{"formula": "Li5CuTe3", "sg": "No. 44", "xc": "r2SCAN", "magnetic moment [μB/atom]": 0.0}
{"formula": "FeF4", "sg": "Cmcm", "xc": "r2SCAN+U", "formation energy [eV per atom]": -2.0}
{"formula": "Cs2HgPdBr6", "sg": "No. 139", "xc": "HSEsol", "magnetic moment [μB/atom]": 0.0}
{"formula": "ZrTiC2", "sg": "No. 194", "xc": "r2SCAN", "V/N [A^3/atom]": 12}
{"formula": "AgBiTe2", "sg": "No. 166", "xc": "rev-vdW-DF2", "ρ [g/cm^3]": 8.11, "energy relative to the most stable decomposition products [meV atom⁻¹]": 7, "lab value": "AgBiTe2 (room-temperature phase, hexagonal): density = 8.3 g/cm³ (298 K, not thermodynamically stable, X-ray)"}
{"formula": "Sr3Cr2W2O12", "sg": "No. 160", "xc": "HSE06", "calculated minimum vertical gap between the valence and conduction bands [eV]": 2.99}
{"formula": "MgCu2-type SrAl2", "sg": "No. 227", "xc": "r2SCAN", "magnetic moment [μB/atom]": 0.0}
{"formula": "ThPTe", "sg": "No. 14", "xc": "HSE06", "calculated minimum vertical gap between the valence and conduction bands [eV]": 0.69, "ρ [g/cm^3]": 8.12, "energy relative to the most stable decomposition products [meV atom⁻¹]": -41}
{"formula": "Tc4AlSi3", "sg": "No. 139", "xc": "r2SCAN", "formation energy [eV per atom]": -0.4}
{"formula": "Mo5GeB2H", "sg": "I4/mcm", "xc": "r2SCAN", "V/N [A^3/atom]": 12}
{"formula": "Ni2TaTe3", "sg": "No. 11", "xc": "r2SCAN+rVV10", "ρ [g/cm^3]": 8.28, "energy relative to the most stable decomposition products [meV atom⁻¹]": 2, "cohesive energy (E_coh) [eV per atom]": 4.66, "DOS at the Fermi level [per eV per atom]": 0.38}
{"formula": "Cs2FeO3", "sg": "No. 15", "xc": "r2SCAN+U", "largest site-resolved magnetic moment [Bohr magnetons]": 3.16, "net magnetization [T]": 0.00, "lowest energy among non-FM spin configurations, referenced to FM [meV per magnetic atom]": -57}
{"formula": "MgCl2", "sg": "No. 189", "xc": "vdW-DF-cx", "V/N [A^3/atom]": 22, "lab value": "MgCl2 (P-3m1): volume = 22.68 Å³/atom (diffraction)"}
{"formula": "μ-W6Co7", "xc": "PBE", "V/N [A^3/atom]": 13}
{"formula": "ScCoAs", "sg": "Pnma", "xc": "PBE", "ρ [g/cm^3]": 6.54, "energy relative to the most stable decomposition products [meV atom⁻¹]": 9, "cohesive energy (E_coh) [eV per atom]": 4.95, "DOS at the Fermi level [per eV per atom]": 0.63}
{"formula": "NaLuW2O8", "sg": "No. 82", "xc": "HSE06", "calculated band gap [eV]": 5.3}